vdW-DF-C09 gives zirconium(III) nitride (P63/mmc, No. 194) a near-Fermi-level density of states (DOS, window half-width ≈ 0.2 eV) of 0.269 states/eV per atom.
DFT (r2SCAN) predicts that AgTe2Se (I4/mmm) (-4.5% uniaxial strain along [001]) (remark: doubtful) has a near-Fermi-level density of states (DOS, window half-width ≈ 0.2 eV) of 0.491 states/eV per atom and a strain energy of 11.91 meV per atom.
DFT (PBE) predicts that CoPt2Ni (I-4m2) has a near-Fermi-level density of states (DOS, window half-width ≈ 0.2 eV) of 1.145 states/eV per atom, a mean carrier speed at the Fermi energy of 2.977 10⁵ m/s, a spin polarization near EF of -59.52 % and a highest spin magnetic moment among all atomic sites of 1.923 μB.
rSCAN predicts that Mo2Ru2CN3 (P3m1, No. 156) has a near-Fermi-level density of states (DOS, window half-width ≈ 0.2 eV) of 0.799 states/eV per atom.
GFN1-xTB (tight binding) gives GeSi4C4Sn (P3m1) (+1.6% biaxial strain in the (11-20) plane) a near-Fermi-level density of states (DOS, window half-width ≈ 0.2 eV) of 0.106 states/eV per atom, a strain energy of 7.247 meV per atom and a direction-averaged in-plane stress σip (positive for tension) of 5.158 GPa.
SCAN predicts that Ta3MoSi4 (Pm, No. 6) has a near-Fermi-level density of states (DOS, window half-width ≈ 0.2 eV) of 0.504 states/eV per atom.
RPBE gives Ta2MoVC4 (C2/m, No. 12) a near-Fermi-level density of states (DOS, window half-width ≈ 0.2 eV) of 0.383 states/eV per atom.
DFT (PBEsol) predicts that LaAu2 (P6/mmm, No. 191) has a near-Fermi-level density of states (DOS, window half-width ≈ 0.2 eV) of 0.811 states/eV per atom and a mean carrier speed at the Fermi energy of 4.621 10⁵ m/s.
DFT (r2SCAN) gives Co4SiGe (P-6m2, No. 187) a near-Fermi-level density of states (DOS, window half-width ≈ 0.2 eV) of 0.807 states/eV per atom.
rSCAN predicts that PdPtSn2 (Pmn21, No. 31) has a near-Fermi-level density of states (DOS, window half-width ≈ 0.2 eV) of 0.232 states/eV per atom.
DFT (PBEsol) gives elemental antimony (Pm-3m, No. 221) (remark: doubtful) a near-Fermi-level density of states (DOS, window half-width ≈ 0.2 eV) of 0.474 states/eV per atom.
DFT (PBEsol) gives RuNiAl2 (P4/mmm, No. 123) (under biaxial strain of +3% in the (001) plane) a near-Fermi-level density of states (DOS, window half-width ≈ 0.2 eV) of 0.343 states/eV per atom, a mean carrier speed at the Fermi energy of 5.390 10⁵ m/s, a strain energy of 22.90 meV per atom and a direction-averaged in-plane stress σip (positive for tension) of 9.801 GPa.
r2SCAN+rVV10 gives Cd2SeTe (P4/nmm, No. 129) (initialized as orthorhombic Pmn2_1) a near-Fermi-level density of states (DOS, window half-width ≈ 0.2 eV) of 0.217 states/eV per atom and a total-energy difference E − E_P4/nmm of 0.12 meV per atom.
revPBE predicts that rock-salt hafnium(IV) carbide (Fm-3m, No. 225) has a near-Fermi-level density of states (DOS, window half-width ≈ 0.2 eV) of 0.139 states/eV per atom, a Voigt–Reuss–Hill shear modulus of 182.5 GPa, a VRH-averaged elastic modulus E of 436.0 GPa, an elastic stiffness constant C11 of 498.6 GPa, an elastic stiffness constant C12 of 107.1 GPa and an elastic stiffness constant C44 of 174.2 GPa. When it is measured, the shear modulus is 195 GPa (B1 NaCl, 298 K), the Young's modulus is 424 GPa (rock salt), the C11 is 500 GPa (B1 NaCl, 298 K), the C12 is 114 GPa (B1 NaCl, 298 K) and the C44 is 180 GPa.
MS2 predicts that In2Ga3As3Bi2 (R3m, No. 160) (using the In2Ga3As3Sb2 cell parameters) has a near-Fermi-level density of states (DOS, window half-width ≈ 0.2 eV) of 0.122 states/eV per atom.
DFT (PBEsol) predicts that CuZr (Cm) has a near-Fermi-level density of states (DOS, window half-width ≈ 0.2 eV) of 0.997 states/eV per atom.
DFT (PBEsol) predicts that hcp iridium has a near-Fermi-level density of states (DOS, window half-width ≈ 0.2 eV) of 1.140 states/eV per atom.
rev-vdW-DF2 gives AlBNP (P3m1) a near-Fermi-level density of states (DOS, window half-width ≈ 0.2 eV) of 0.207 states/eV per atom.
DFT (PBEsol) gives MnFeGe4 (I422, No. 97) ((100) in-plane biaxial strain of +2%, no out-of-plane cell relaxation) a near-Fermi-level density of states (DOS, window half-width ≈ 0.2 eV) of 0.573 states/eV per atom, a spin polarization near EF of -26.99 %, a highest spin magnetic moment among all atomic sites of 1.485 μB, a strain energy of 11.94 meV per atom and a direction-averaged in-plane stress σip (positive for tension) of 6.623 GPa.
DFT (PBEsol) gives L10 NiZn (P4/mmm) (-1.6% biaxial strain in the (001) plane) a near-Fermi-level density of states (DOS, window half-width ≈ 0.2 eV) of 0.334 states/eV per atom and a mean carrier speed at the Fermi energy of 7.038 10⁵ m/s.
DFT (LDA) predicts that η-Hf3N2 (R-3m) (+2% biaxial strain in the (0001) plane) has a near-Fermi-level density of states (DOS, window half-width ≈ 0.2 eV) of 0.377 states/eV per atom, a strain energy of 14.12 meV per atom and a direction-averaged in-plane stress σip (positive for tension) of 8.286 GPa.
DFT (PBEsol) gives ZrNbCN (R3m) (+3% uniaxial strain along [11-20]) a near-Fermi-level density of states (DOS, window half-width ≈ 0.2 eV) of 0.339 states/eV per atom, a mean carrier speed at the Fermi energy of 6.593 10⁵ m/s, a strain energy of 12.65 meV per atom and a stress along the uniaxial loading direction (positive for tension) of 11.81 GPa.
LAK predicts that φ-AgIn2 (I4/mcm, No. 140) ((001) in-plane biaxial strain of +1.6%, no out-of-plane cell relaxation) (remark: doubtful: the k-mesh, or the interpolation on it, may be too coarse) has a near-Fermi-level density of states (DOS, window half-width ≈ 0.2 eV) of 0.392 states/eV per atom.
SCAN predicts that VWO5 (I4mm, No. 107) has a near-Fermi-level density of states (DOS, window half-width ≈ 0.2 eV) of 0.318 states/eV per atom.
DFT (r2SCAN) gives Ga2S2Se (P-3m1, No. 164) (under 2 GPa) a near-Fermi-level density of states (DOS, window half-width ≈ 0.2 eV) of 0.290 states/eV per atom.
RPBE gives lithium monosilicide (Fd-3m, No. 227) a near-Fermi-level density of states (DOS, window half-width ≈ 0.2 eV) of 0.384 states/eV per atom.
DFT (PBEsol) gives Li3Cu (Pm-3m) a near-Fermi-level density of states (DOS, window half-width ≈ 0.2 eV) of 0.368 states/eV per atom, a Voigt–Reuss–Hill shear modulus of 12.38 GPa, a VRH-averaged elastic modulus E of 32.37 GPa, an elastic stiffness constant C11 of 35.35 GPa, an elastic stiffness constant C12 of 24.33 GPa and an elastic stiffness constant C44 of 21.09 GPa.
DFT (PBEsol) predicts that β-brass (CuZn) (Pm-3m) has a near-Fermi-level density of states (DOS, window half-width ≈ 0.2 eV) of 0.244 states/eV per atom, a mean carrier speed at the Fermi energy of 12.94 10⁵ m/s, a direction-averaged Drude plasma frequency of 9.769 eV and a ρ × λ (directional average) of 7.040 10⁻¹⁶ Ω m².
DFT (PBEsol) gives ruthenium monoaluminide (Pm-3m, No. 221) (using the CoAl cell parameters) a near-Fermi-level density of states (DOS, window half-width ≈ 0.2 eV) of 0.630 states/eV per atom, a mean carrier speed at the Fermi energy of 6.734 10⁵ m/s, a Voigt–Reuss–Hill shear modulus of 185.3 GPa, a VRH-averaged elastic modulus E of 484.5 GPa, an elastic stiffness constant C11 of 608.9 GPa and an elastic stiffness constant C12 of 324.1 GPa. Experiment gives unstrained RuAl (B2, Pm-3m) a Young's modulus of 267 GPa.
DFT (PBE) predicts that AlZn (Pmma, No. 51) has a near-Fermi-level density of states (DOS, window half-width ≈ 0.2 eV) of 0.384 states/eV per atom.
DFT (r2SCAN) gives TaMnC (I-4m2, No. 119) (remark: not the ground state) a near-Fermi-level density of states (DOS, window half-width ≈ 0.2 eV) of 0.599 states/eV per atom, a spin polarization near EF of 3.46 % and a highest spin magnetic moment among all atomic sites of 2.917 μB.
PW91 gives MnCo3PbGa3 (R3, No. 146) (under biaxial strain of +1% in the (0001) plane) (remark: doubtful) a near-Fermi-level density of states (DOS, window half-width ≈ 0.2 eV) of 0.476 states/eV per atom and a spin polarization near EF of -15.46 %.